Computed values

AlInN$_{2}$ [P3m1] was studied in PBEsol on HSE06 bands + spin-orbit coupling, where its electron mobility at 300 K (mean over directions) equals 883.9 cm²/(V s), its electron mobility at 300 K (in the basal plane) equals 849.0 cm²/(V s), its electron mobility at 300 K (along c) equals 953.6 cm²/(V s), its hole mobility at 300 K (mean over directions) equals 35.16 cm²/(V s), its hole mobility at 300 K (in the basal plane) equals 44.75 cm²/(V s) and its hole mobility at 300 K (along c) equals 15.96 cm²/(V s).

rock-salt PbSe [Fm-3m] was studied in r2SCAN meta-GGA, where its volume equals 29.4 Å³ per atom. In the lab, it shows a volume of 28.71 Å³/atom (diffraction).

zinc blende gallium(III) antimonide (-2% axial strain in the [001] direction) was studied in DFT (PBEsol), where its volume equals 28.3 Å³ per atom.

HfN$_{3}$Ti$_{2}$ [I4/mmm] was studied in PET-OMat-S (machine-learned potential), where its elastic constant C44 equals 116.0 GPa, its Poisson's ratio (Hill average) equals 0.259, its longitudinal speed of sound in a polycrystal equals 7.357 km/s, its transverse speed of sound in a polycrystal equals 4.194 km/s and its elastic Debye temperature equals 635.0 K.

Within PBE+D2, Al$_{2}$N$_{3}$Sc [P3m1] (+2% axial strain in the [0001] direction) is found to have a mean electron effective mass of 1.28 electron masses.

Within DFT (PBEsol), C$_{2}$NbZr [Pmmn] ((2+2) SL) is found to have a volume of 11.8 Å³ per atom.

zinc-blende CdS [F-43m] (+2.4% biaxial strain in the (001) plane, other dimensions held) was studied in WC, where its calculated band gap equals 0.83 eV. Experiment gives unstrained CdS (sphalerite, F-43m) a band gap of 2.4 eV.

zinc blende aluminium arsenide [F$\bar{4}$3m] (-0.8% biaxial strain parallel to (111)) was studied in DFT (PBE), where its hole mass (harmonic mean over directions) equals 0.243 m_e.

Within r2SCAN meta-GGA, Hg4TeS3 [P-43m] (remark: doubtful: it includes the strain energy of another functional's geometry) is found to have an energy of mixing from HgTe and HgS in the F-43m structure of 23.19 meV/atom.

CaCu5-type SrCu5 [P6/mmm] was studied in DFT-LDA, where its volume equals 14.8 Å³ per atom. Experiment gives it a volume of 16.21 Å³/atom (diffraction).

zinc blende gallium monoarsenide [F$\bar{4}$3m] (+1.2% axial strain in the [110] direction) was studied in GFN1-xTB (tight binding), where its lowest optical phonon at the zone centre (negative if imaginary) equals 207.9 cm⁻¹.

antifluorite Mg2Sn [Fm-3m] (at 1 GPa) was studied in revPBE (remark: without LO-TO splitting), where its highest zone-center phonon frequency equals 227 cm⁻¹. As measured, Mg2Sn (antifluorite, Fm-3m) at ambient pressure has a highest zone-centre phonon of 221 cm⁻¹ (ceramic, 300 K, Raman spectroscopy).

MoW [P4/nmm] was studied in DFT (PBEsol), where its resistivity from phonons at 300 K (in the basal plane) equals 6.209 μΩ cm, its resistivity from phonons at 300 K (along c) equals 6.456 μΩ cm, its electron-phonon coupling constant λ equals 0.350 and its electrons' mean free path at 300 K equals 13.63 nm.

zinc blende aluminium antimonide (at a pressure of 2 GPa) was studied in DFT (PBEsol), where its bulk modulus equals 63 GPa. Experimentally, AlSb (zincblende, F-43m) at ambient pressure has a bulk modulus of 57 GPa (EDXD).

wurtzite magnesium selenide (+2% biaxial strain parallel to (0001)) was studied in DFT (PBE), where its mean electron effective mass equals 0.19 electron masses.

Within DFT (PBE), B2 ruthenium monoaluminide [Pm$\bar{3}$m] (-1% biaxial strain parallel to (001)) is found to have a resistivity times mean free path, ρλ (in the basal plane) of 5.558 10⁻¹⁶ Ω m², a resistivity times mean free path, ρλ (along c) of 5.716 10⁻¹⁶ Ω m², an energy relative to the unstrained cell of 2.866 meV/atom and a mean in-plane stress, positive in tension of -3.375 GPa.